First-principles data

MnCoP [P6̄2m, #189] by DFT (PBE) -> maximum spin magnetic moment on a single atom 2.773 μB
LiCuVO4 [Imma], -4.5% biaxial strain in the (010) plane by DFT-LDA (remark: doubtful: the cell isn't fully relaxed) -> maximum spin magnetic moment on a single atom 0.001 μB, energy difference ΔE with respect to the unstrained lattice 24.53 meV/atom, average in-plane normal stress (+ tensile, − compressive) -10.20 GPa; vs experiment: unstrained LiCuVO4 (orthorhombically distorted inverse spinel, Imma): ordered moment = 0.31 μB (single crystal, for Cu, elastic neutron diffraction)
Rb₂K₂V₅O₁₂ [P3̄m1, #164] by r2SCAN meta-GGA -> maximum spin magnetic moment on a single atom 2.180 μB
BaEu₂Zr₂Te₇ [Cccm, #66] by PBE+U -> maximum spin magnetic moment on a single atom 6.750 μB
Na₂CuGe₂O₆ [P2₁/c, #14] by DFT (PBE) -> maximum spin magnetic moment on a single atom 0.581 μB
Na₂MgFeF₇ [Imma, #74] by PBE+U -> maximum spin magnetic moment on a single atom 4.440 μB
MnCr₂O₄ [F4̄3m, #216], biaxial ε_∥ = -2%, (001) plane by PBEsol+U -> maximum spin magnetic moment on a single atom 4.535 μB
Na₆TiCr₂F₁₈ [P321, #150] by r2SCAN meta-GGA -> maximum spin magnetic moment on a single atom 1.960 μB
calcite-type MnCO₃, ε_[112̄0] = +1%, uniaxial by PBE+U -> maximum spin magnetic moment on a single atom 4.667 μB; vs experiment: unstrained MnCO3 (calcite, R-3c): ordered moment = 5 μB (for Mn)
CrVO4-type PVO4 [Cmcm], -2.4% uniaxial strain along [100] by r2SCAN meta-GGA (remark: not the ground state) -> maximum spin magnetic moment on a single atom 1.890 μB; vs experiment: PVO4 (Cmcm): ordered moment = 0.8 μB (for V, at 2 K, by neutron diffraction, on a powder)
VMoCl₆ [P3̄1m, #162] by HSE06 hybrid DFT -> maximum spin magnetic moment on a single atom 1.923 μB
MnCl₂ [C2/m, #12], biaxial ε_∥ = -1%, (001) plane by rev-vdW-DF2 -> maximum spin magnetic moment on a single atom 4.394 μB, energy difference ΔE with respect to the unstrained lattice 1.312 meV/atom, average in-plane normal stress (+ tensile, − compressive) -0.766 GPa